Calculated properties

## Ba$_3$SrTa$_2$O$_9$ (space group P321)
DFT-r2SCAN results
cell volume per atom: 15 A^3/atom
experiment: Ba3SrTa2O9 (P63/mmc): volume 16.34 Å³/atom (diffraction)

## RbNa$_2$AuO$_2$ (space group Pnnm)
DFT-r2SCAN results
cell volume per atom: 19 A^3/atom
experiment: volume 18.90 Å³/atom (diffraction)